* hexagonal ordered Ba0.5Ca0.5As in P-6m2: r2SCAN+rVV10 (remark: may be too low, without LO-TO splitting) highest phonon frequency 237 cm-1
* monoclinic ZnIn2Te2Se2 in C2: r2SCAN+rVV10 highest phonon frequency 217 cm-1, highest longitudinal phonon frequency at gamma 217 cm-1, mean phonon frequency 125 cm-1, Debye temperature of the mean phonon frequency 240 K, widest phonon gap 14 cm-1, zero point energy 23.2 meV/atom
* monoclinic In2CrF4 in P2/m: r2SCAN+U+rVV10 (remark: has imaginary modes; may be too low, without LO-TO splitting) highest phonon frequency 433 cm-1
* CoAuF6 in P-1: r2SCAN+U+rVV10 highest phonon frequency 730 cm-1, highest longitudinal phonon frequency at gamma 730 cm-1, mean phonon frequency 290 cm-1, Debye temperature of the mean phonon frequency 556 K, widest phonon gap 138 cm-1, zero point energy 53.9 meV/atom
* CuAlTeSe in I212121: r²SCAN highest phonon frequency 359 cm-1, highest longitudinal phonon frequency at gamma 358 cm-1, mean phonon frequency 170 cm-1, Debye temperature of the mean phonon frequency 326 K, widest phonon gap 117 cm-1, zero point energy 31.6 meV/atom
* Ba2CuUO6 in I4/m: r²SCAN highest phonon frequency 729 cm-1, mean phonon frequency 262 cm-1, Debye temperature of the mean phonon frequency 502 K, widest phonon gap 12 cm-1, zero point energy 48.6 meV/atom, isochoric specific heat at 298 K 0.315 J/(g K)
* tetragonal Ba4TiSb4 in P42/nmc: r2SCAN+rVV10 highest phonon frequency 270 cm-1, highest longitudinal phonon frequency at gamma 269 cm-1, mean phonon frequency 100 cm-1, Debye temperature of the mean phonon frequency 192 K, widest phonon gap 100 cm-1, zero point energy 18.6 meV/atom
* rhombohedral Ba4Mn3TiO12 in R-3m: r2SCAN+U highest phonon frequency 747 cm-1, mean phonon frequency 332 cm-1, Debye temperature of the mean phonon frequency 637 K, widest phonon gap 24 cm-1, zero point energy 61.7 meV/atom, isochoric specific heat at 298 K 0.413 J/(g K)
* monoclinic LaCuSe2 in P2/m: r2SCAN+rVV10 highest phonon frequency 218 cm-1, highest longitudinal phonon frequency at gamma 211 cm-1, mean phonon frequency 125 cm-1, Debye temperature of the mean phonon frequency 240 K, widest phonon gap 0 cm-1, zero point energy 23.2 meV/atom
* orthorhombic BaSrZnP2 in Cmc21: r2SCAN+rVV10 highest phonon frequency 298 cm-1, highest longitudinal phonon frequency at gamma 298 cm-1, mean phonon frequency 158 cm-1, Debye temperature of the mean phonon frequency 303 K, widest phonon gap 11 cm-1, zero point energy 29.4 meV/atom
* monoclinic Pd5B2 in C2/c: r²SCAN highest phonon frequency 545 cm-1, mean phonon frequency 217 cm-1, Debye temperature of the mean phonon frequency 417 K, widest phonon gap 21 cm-1, zero point energy 40.4 meV/atom, isochoric specific heat at 298 K 0.281 J/(g K)
* tetragonal GdBi2O4I in P4/mmm: r²SCAN highest phonon frequency 553 cm-1, mean phonon frequency 240 cm-1, Debye temperature of the mean phonon frequency 461 K, widest phonon gap 0 cm-1, zero point energy 44.7 meV/atom, isochoric specific heat at 298 K 0.226 J/(g K)
* monoclinic RbMnF4·H2O in C2/c: r2SCAN+U highest phonon frequency 3641 cm-1, highest longitudinal phonon frequency at gamma 3641 cm-1, mean phonon frequency 585 cm-1, Debye temperature of the mean phonon frequency 1123 K, widest phonon gap 1886 cm-1, zero point energy 108.8 meV/atom
* rhombohedral SrHf(BO3)2 in R-3: r²SCAN highest phonon frequency 1401 cm-1, highest longitudinal phonon frequency at gamma 1401 cm-1, mean phonon frequency 505 cm-1, Debye temperature of the mean phonon frequency 968 K, widest phonon gap 226 cm-1, zero point energy 93.8 meV/atom
* C16 Zr2Ni: r²SCAN highest phonon frequency 207 cm-1, mean phonon frequency 143 cm-1, Debye temperature of the mean phonon frequency 275 K, widest phonon gap 0 cm-1, zero point energy 26.6 meV/atom, isochoric specific heat at 298 K 0.297 J/(g K); vs lab value: Debye temperature 228 K (polycrystal, 295 K, from elastic constants, from measured room-temperature speeds of sound)
* RbNdSe2 in R-3m: r2SCAN+rVV10 highest phonon frequency 199 cm-1, highest longitudinal phonon frequency at gamma 199 cm-1, mean phonon frequency 110 cm-1, Debye temperature of the mean phonon frequency 211 K, widest phonon gap 0 cm-1, zero point energy 20.4 meV/atom
* orthorhombic Rb2PtSe2 in Immm: r2SCAN+rVV10 highest phonon frequency 230 cm-1, highest longitudinal phonon frequency at gamma 230 cm-1, mean phonon frequency 114 cm-1, Debye temperature of the mean phonon frequency 219 K, widest phonon gap 26 cm-1, zero point energy 21.2 meV/atom
* rhombohedral Ba6Re2ON6 in R-3: r²SCAN highest phonon frequency 909 cm-1, mean phonon frequency 223 cm-1, Debye temperature of the mean phonon frequency 427 K, widest phonon gap 408 cm-1, zero point energy 41.4 meV/atom, isochoric specific heat at 298 K 0.252 J/(g K)
* orthorhombic CrPO4 in Imma: r2SCAN+U highest phonon frequency 1282 cm-1, highest longitudinal phonon frequency at gamma 1276 cm-1, mean phonon frequency 522 cm-1, Debye temperature of the mean phonon frequency 1002 K, widest phonon gap 112 cm-1, zero point energy 97.1 meV/atom
* rhombohedral KIO3 in R3c: r²SCAN highest phonon frequency 812 cm-1, highest longitudinal phonon frequency at gamma 812 cm-1, mean phonon frequency 282 cm-1, Debye temperature of the mean phonon frequency 542 K, widest phonon gap 345 cm-1, zero point energy 52.5 meV/atom
* wurtzite BeTe in P63mc: r²SCAN highest phonon frequency 520 cm-1, mean phonon frequency 279 cm-1, Debye temperature of the mean phonon frequency 536 K, widest phonon gap 248 cm-1, zero point energy 51.9 meV/atom, isochoric specific heat at 298 K 0.303 J/(g K)
* orthorhombic LuBiO3 in Pnma: r²SCAN highest phonon frequency 595 cm-1, highest longitudinal phonon frequency at gamma 595 cm-1, mean phonon frequency 264 cm-1, Debye temperature of the mean phonon frequency 506 K, widest phonon gap 25 cm-1, zero point energy 49.0 meV/atom
* trigonal Sc6Sn2O in P-3m1: r²SCAN highest phonon frequency 384 cm-1, mean phonon frequency 189 cm-1, Debye temperature of the mean phonon frequency 363 K, widest phonon gap 44 cm-1, zero point energy 35.2 meV/atom, isochoric specific heat at 298 K 0.397 J/(g K)
* orthorhombic Ca3Al2As4 in Pnnm: r²SCAN highest phonon frequency 372 cm-1, highest longitudinal phonon frequency at gamma 368 cm-1, mean phonon frequency 186 cm-1, Debye temperature of the mean phonon frequency 358 K, widest phonon gap 0 cm-1, zero point energy 34.7 meV/atom